{"formula": "V2O3(SO4)2", "sg": "C2", "case": "no spin", "measured": "V2O3(SO4)2 (P21/c): volume = 13.47 Å³/atom (diffraction)", "xc": "r²SCAN+rVV10", "cell volume per atom [Å³ per atom]": 11.8}
{"formula": "Ta₂Nb₄AuIn", "sg": "No. 51", "xc": "r²SCAN", "cell volume per atom [Å³ per atom]": 18.4}